Simulation summary

Q: What does GW (G0W0@PBE) give for HfZrS4 in P2/m?
A: The computed smallest valence-to-conduction band gap at the same k-point is 1.734 eV.

Q: What does MACE-MPA-0 (machine-learned potential) give for PbSi3C4 in P3m1 (+1.5% uniaxial strain along [11-20], other dimensions held)?
A: The lowest zone-center optical phonon frequency (negative if imaginary) is 87.71 cm-1.

Task: estimate the DFT (PBEsol) result for GeSiO4 in Pc (+0.5% uniaxial strain along [010]).
Answer: distance from oxygen to the furthest atom in its first coordination sphere 1.756 Å and average lateral strain -0.056 %

Q: What does SevenNet-0 (machine-learned potential) give for trigonal TiSi3O8 in P3m1?
A: The volume is 19.0 Å^3/atom.

Q: What does PET-OMAD-S (machine-learned potential) give for trigonal Zr3Nb3C4 in P3m1?
A: The ΔE_f is -0.59 eV/atom.

Task: estimate the SevenNet-l3i5 (machine-learned potential) result for orthorhombic Ag3Cu3Sn2 in Pmm2 (sheared by +3% between the [010] and [001] axes).
Answer: strain energy 0.646 meV per atom and stress in shear 0.408 GPa

Task: estimate the DFT (PBEsol) result for tetragonal Na3In2F5 in I4/mmm.
Answer: reciprocal of the direction-averaged inverse hole effective mass 1.642 m_0

Q: What does DFT (PBEsol) give for Hf3Zr3SiC2N3 in Cm (+0.8% biaxial strain in the (001) plane)?
A: The distance from carbon to the furthest atom in its first coordination sphere is 2.386 Å and the strain along the (001) plane normal is -0.576 %.

Task: estimate the PET-MAD-S 1.6 (machine-learned potential) result for BaLu2Ta in P-6m2.
Answer: volume 28.3 Å^3/atom

Task: estimate the DFT (PBEsol) result for rhombohedral In2PAs in R3m (ε_[11-20] = +2%, uniaxial).
Answer: lattice constant c 41.32 Å, theoretical density 5.155 g/cm^3, nearest-neighbor distance averaged over all atoms 2.578 Å, minimum distance from In to its nearest neighbors 2.549 Å, distance from indium to the furthest atom in its first coordination sphere 2.636 Å and average lateral strain -0.571 %

Q: What does EAM (force field) give for monoclinic Ti3CuAl2 in P2/m?
A: The lowest zone-center optical phonon frequency (negative if imaginary) is 73.81 cm-1.

Task: estimate the GFN1-xTB (tight binding) result for brookite titanium dioxide (+1.2% (001) biaxial strain).
Answer: volume 9.8 Å^3/atom
In experiments on unstrained TiO2 (Pbca), the volume is 10.72 Å³/atom (diffraction).

Task: estimate the DFT (PBEsol) result for trigonal Cd2HgS3 in P3m1 (-1% (0001) biaxial strain).
Answer: m_e* 0.05 m_0

Task: estimate the hybrid DFT (HSE06) result for tetragonal magnesium titanate in I4/mcm (in the unit cell of MgHfO3).
Answer: computed smallest valence-to-conduction band gap at the same k-point 3.443 eV
As measured, unstrained MgTiO3 (R-3) has a band gap of 3.7 eV (298 K).

Task: estimate the DFT (PBEsol) result for orthorhombic MgCuZn in Imma (-1.6% (001) biaxial strain).
Answer: volume 14.4 Å^3/atom

Task: estimate the DFT (PBE) result for cubic cesium hafnium chloride in Fm-3m (remark: without LO-TO splitting).
Answer: ω_max(Γ) 315 cm-1

Q: What does EAM (force field) give for Fe2CoNi in Pmm2 (+1.2% shear strain between [001] and [010])?
A: The strain energy is 0.020 meV per atom and the stress in shear is 0.111 GPa.

Task: estimate the AM05 result for alpha-quartz silica (remark: doubtful: it includes the strain energy of another functional's geometry).
Answer: ΔE_f -2.64 eV/atom
In the lab, it shows a formation enthalpy of -910.86 kJ/mol (low quartz, 298.15 K, fluorine combustion calorimetry).

Task: estimate the DFT (r2SCAN) result for rock-salt HfN in Fm-3m.
Answer: electronic density of states near the Fermi level (within about 0.2 eV) 0.296 states/eV per atom, average band velocity magnitude at E_F 11.13 10⁵ m/s, G_VRH 169.2 GPa, Hill Young's modulus E_H 425.4 GPa, elastic constant C11 632.9 GPa and elastic constant C12 122.2 GPa
When HfN (Fm-3m) is measured, the shear modulus is 202 GPa (cubic), the Young's modulus is 411 GPa (rock salt), the C11 is 679 GPa (295 K, neutron scattering) and the C12 is 119 GPa (295 K, neutron scattering).

Q: What does r²SCAN+D3(BJ) give for AuAg3In2 in P-6m2?
A: The electronic density of states near the Fermi level (within about 0.2 eV) is 0.217 states/eV per atom.

Q: What does DFT (PBE) give for TiTaRe2 in Pmmm?
A: The computed band-gap energy is 0.00 eV.

Q: What does PET-OMat-S (machine-learned potential) give for Rb2GeSe3 in C2/m (+3% biaxial strain in the (001) plane)?
A: The strain energy is 4.328 meV per atom and the mean in-plane stress (negative in compression) is 0.583 GPa.

Task: estimate the AM05 result for tetragonal Mg4NPCl2 in I-4m2.
Answer: ΔE_f -1.02 eV/atom

Q: What does revPBE give for ZnSiAs2 in R3m?
A: The electronic density of states near the Fermi level (within about 0.2 eV) is 0.147 states/eV per atom.

Q: What does DFT (r2SCAN) give for Sr2MnO4 in I4/mmm (+1% uniaxial strain along [110])?
A: The a is 3.803 Å, the lattice constant c is 12.48 Å, the theoretical density is 5.412 g/cm^3, the nearest-neighbor distance averaged over all atoms is 2.084 Å, the minimum distance from O to its nearest neighbors is 1.901 Å and the distance from oxygen to the furthest atom in its first coordination sphere is 1.938 Å.
In experiments on unstrained Sr2MnO4 (β, K2NiF4 type, I4/mmm), a = 3.787, c = 12.496 Å (data taken at 300 and 4.2 K, neutron powder diffraction).

Q: What does MACE-MPA-0 (machine-learned potential) give for rhombohedral MgZrBi2 in R-3m (ε_[0001] = +1%, uniaxial)?
A: The volume is 27.6 Å^3/atom.

Q: What does DFT (LDA) give for trigonal TaSn2S4Se2 in P-3m1?
A: The electronic density of states near the Fermi level (within about 0.2 eV) is 0.257 states/eV per atom.

Task: estimate the MACE-MPA-0 (machine-learned potential) result for tetragonal Li2PtH4 in I4/mmm.
Answer: bulk modulus 40 GPa

Q: What does DFT (LDA) give for SrCaHf2O6 in I-42m (-2.4% biaxial strain in the (001) plane)?
A: The m_e* is 1.03 m_0.

Q: What does revPBE+D3(BJ) give for rhombohedral LuGa2AlS6 in R3 (remark: doubtful: it includes the strain energy of another functional's geometry)?
A: The ΔE_f is -1.18 eV/atom.

Task: estimate the DFT (LDA) result for alpha-Ta2C in P-3m1 (-1% biaxial strain in the (0001) plane).
Answer: volume 13.2 Å^3/atom
When unstrained Ta2C (P-3m1) is measured, the volume is 13.77 Å³/atom (293 K, diffraction).

Q: What does BLYP give for rhombohedral PZT 50/50 in R3m?
A: The volume is 14.4 Å^3/atom.